First-principles data

crystal & space group & system & functional & remark & result & measured \\
\hline
cuprite-type Ag2O & Pn-3m & neutral Ag vacancy, 48-atom cell, O-rich & vdW-DF-cx & doubtful: it includes the strain energy of another functional's geometry & defect formation enthalpy ΔH_f -0.08 eV & - \\
Cr2Cl3Br3 & - & 2D slab & DFT-r2SCAN & doubtful & ionization potential (IP) 7.00 eV & - \\
NiPd2Co & No. 47 & (110) surface, 6.4 Å thin film & EAM (force field) & - & surface energy per unit area 1.61 J/m^2 & - \\
Mg7ZnO8 & C2/m & neutral O vacancy (site 1 of 4), 32-atom cell, from the pure elements & MACE-MPA-0 (machine-learned potential) & - & defect formation enthalpy ΔH_f 7.42 eV & - \\
ZrAg & R-3m & Hf substituting for Zr, 1 in 16 & DFT-PBEsol & - & mean density of states in a window of roughly ±0.4 eV centred on E_F 0.912 states/eV per atom & - \\
SiPCl & No. 1 & Se atom occupying a Cl lattice site, 1 out of 10 & MACE-MPA-0 (machine-learned potential) & doubtful: it includes the strain energy of another functional's geometry & substitutional energy 0.73 eV & - \\
stannic oxide & No. 152 & (0001) surface, 10.4 Å thin film & DFT-PBE & - & ionization potential (IP) 7.32 eV & SnO2 (rutile, P42/mnm): ionisation energy = 8.5 eV \\
GaInSe2 & No. 186 & 2D slab, 2-layer stack & DFT (LDA) & doubtful & ionization potential (IP) 5.61 eV & - \\
indium(II) selenide & No. 58 & - & PET-OMAD-S+D3(BJ) (machine-learned potential) & - & ΔH_f -0.46 eV/atom & InSe (phase not stated): formation enthalpy = -28.2 kcal/mol (298 K, combustion calorimetry) \\
InAgPdLi & No. 216 & - & DFT-PBEsol & - & mean density of states in a window of roughly ±0.2 eV centred on E_F 0.328 states/eV per atom; Fermi-surface average of v_F 10.62 10⁵ m/s; Hill-averaged shear modulus G_H 21.53 GPa; polycrystalline Young's modulus (Hill) 60.20 GPa; c11 102.6 GPa; c12 96.76 GPa & - \\
C49 HfSi2 & Cmcm & (110) surface, 3.6 Å film & DFT-PBE & - & average nearest-neighbour interatomic distance 2.472 Å; film thickness measured between the outermost atomic centers 2.239 Å; shortest interatomic contact 2.395 Å & - \\
SnSiGe2 & P-4m2 & - & DFT (LDA) & - & elastic-constant Debye temperature T_D 347.4 K & - \\
wurtzite InN & P63mc & (11-20) surface, 3.5 Å film & PBE+D4 & - & ionization potential (IP) 5.44 eV & - \\
Al8MoTi3 & No. 44 & neutral B interstitial defect, 24-atom simulation cell & DFT-PBEsol & - & mean density of states in a window of roughly ±0.4 eV centred on E_F 0.500 states/eV per atom & - \\
Ni2Fe6As3P & No. 6 & - & MACE-MPA-0 (machine-learned potential) & - & isotropic aggregate V_S 2.295 km/s; elastic-constant Debye temperature T_D 333.8 K & - \\
Co4Fe & No. 12 & (100) surface, 10.7 Å thin film & DFT-PBE & - & WF 4.23 eV & - \\
HgPt3 & No. 221 & (111) surface, 11.5 Å thin film & DFT-PBEsol & - & surface energy per unit area 1.27 J/m^2 & - \\
Zn4CdS5 & No. 160 & - & DFT-PBEsol & - & computed energy gap 1.53 eV & Zn4CdS5 (alloy, F-43m): band gap = 3.25 eV (film, 190 nm, optical absorption) \\
MoWS2Se2 & No. 8 & - & TPSS & - & reciprocal of the direction-averaged inverse hole effective mass 0.748 mₑ & - \\
W2MoVS8 & Pmm2 & Re substituting for W (site 1 of 2), 1 in 4 & PBE+D3(BJ) & - & substitutional energy 1.00 eV & - \\
ScTeCl & - & Si atom occupying a Sc lattice site in a sheet, biaxial strain ε_∥ = +1%, Si doping level 14.3% & DFT-PBE & - & net spin magnetization integrated over the cell 1 μ_B; maximum site-projected spin moment 0.209 μ_B & - \\
palladium diselenide & No. 205 & Sb atom occupying a Se lattice site, 1 out of 16 & DFT-r2SCAN & - & substitutional energy -0.35 eV & - \\
carborundum & No. 166 & Ga atom occupying a Si lattice site, x_Ga = 7.14% & DFT-r2SCAN & - & computed width of the largest electronic gap close to E_F 0.446 eV; computed HOMO-LUMO gap 0.000 eV & undoped SiC (6H, P63mc): band gap = 3.0 eV (indirect) \\
VScCaSrO6 & No. 82 & - & DFT-PBE & - & volume 12.1 A^3/atom & - \\